Computed values

Q: What does DFT (PBEsol) give for the (010) surface of InGaAlP3 in Cc (11.9 Å film)?
A: The calculated minimum direct band gap is 1.598 eV.

Task: estimate the HSE06 hybrid DFT result for the (100) surface plane of BaMgSnAs2 in No. 36 (thickness t = 9.1 Å).
Answer: calculated minimum direct band gap 0.806 eV

Task: estimate the HSE06 hybrid DFT result for the (101) surface of RaFAt in P4/nmm (8.3 Å film).
Answer: calculated minimum direct band gap 3.260 eV

Task: estimate the TASK result for CsAuC2 in P4/mmm.
Answer: calculated minimum direct band gap 2.983 eV

Task: estimate the HSE06 hybrid DFT result for the (11-20) surface plane of InAlAsSb in No. 156 (thickness t = 4.3 Å).
Answer: calculated minimum direct band gap 2.316 eV

Q: What does HISS give for Na2CdSiSe4 in No. 121?
A: The calculated minimum direct band gap is 3.452 eV and the directional harmonic mean hole mass ⟨1/mh*⟩⁻¹ is 0.933 m₀.

Q: What does HSE06 hybrid DFT give for CaSnS2 in P4/nmm?
A: The calculated minimum direct band gap is 0.860 eV.

Q: What does r2SCAN meta-GGA give for sodium tetrathiotantalate in No. 121?
A: The calculated minimum direct band gap is 3.385 eV.

Q: What does DFT (PBEsol) give for the (010) surface plane of RbTlAu2I4 in No. 23 (thickness t = 12.8 Å)?
A: The calculated minimum direct band gap is 2.469 eV.

Q: What does HSE06+D3 give for a free-standing 2D crystal of vanadia in No. 12 (number of layers: 1)?
A: The calculated minimum direct band gap is 3.784 eV.
In experiments on bulk V2O5 (Pmmn), the smallest direct gap is 2.3 eV (powder, diffuse reflectance).

Q: What does HSE06 hybrid DFT give for the (100) surface plane of Mg2Zn3Se5 in No. 119 (thickness t = 6.1 Å)?
A: The calculated minimum direct band gap is 2.854 eV.

Task: estimate the HSE06 hybrid DFT result for the (010) surface of Sc2In2GaN5 in Immm (4.6 Å film).
Answer: calculated minimum direct band gap 1.949 eV

Q: What does r2SCAN meta-GGA give for the (11-20) surface plane of LaAgSeTe in No. 166 (thickness t = 9.5 Å)?
A: The calculated minimum direct band gap is 1.912 eV.

Q: What does HSE06 hybrid DFT give for the (11-20) surface plane of Ca3STe2 in No. 164 (thickness t = 6.4 Å)?
A: The calculated minimum direct band gap is 1.872 eV.

Task: estimate the HSE06 hybrid DFT result for the (100) surface of Pb4CdS5 in Immm (8.2 Å film) (remark: doubtful: the cells may differ in a second way, such as a distortion that only some of them made, so their differences needn't come from the stated change).
Answer: calculated minimum direct band gap 2.085 eV

Task: estimate the HSE06 hybrid DFT result for the (11-20) surface plane of MgCuAs in No. 156 (thickness t = 4.1 Å).
Answer: calculated minimum direct band gap 1.436 eV

Task: estimate the HSE06 hybrid DFT result for the (010) surface of Ge5Si in P21/m (4.0 Å film, hydrogen-capped).
Answer: calculated minimum direct band gap 2.773 eV and surface energy referenced to the bulk and molecular H2 0.239 J m⁻²

Q: What does HISS+SOC give for the (11-20) surface plane of HgBiAs in No. 156 (thickness t = 8.2 Å)?
A: The calculated minimum direct band gap is 0.965 eV.

Q: What does PBEsol+D3(BJ) give for the (10-10) surface plane of CdHgS2 in No. 166 (thickness t = 5.9 Å)?
A: The calculated minimum direct band gap is 0.296 eV.

Task: estimate the HSE06 hybrid DFT result for the (100) surface plane of KLiMgO2 in No. 12 (thickness t = 9.3 Å).
Answer: calculated minimum direct band gap 4.095 eV

Q: What does HSE06 hybrid DFT give for a sheet of Cu2CrS4 in I-42m (3 layers)?
A: The calculated minimum direct band gap is 1.498 eV.

Task: estimate the HISS result for Cu2CdGeSe4 in Pmn21.
Answer: calculated minimum direct band gap 1.448 eV
In the lab, Cu2CdGeSe4 (Pmn21) shows a band gap of 1.2 eV (orthorhombic).

Q: What does HSE06 hybrid DFT give for the (10-10) surface plane of Cd6S2Se3Te in No. 157 (thickness t = 12.9 Å)?
A: The calculated minimum direct band gap is 2.238 eV.

Task: estimate the HSE06 hybrid DFT result for the (100) surface plane of KInTe2 in No. 140 (thickness t = 4.3 Å).
Answer: calculated minimum direct band gap 2.944 eV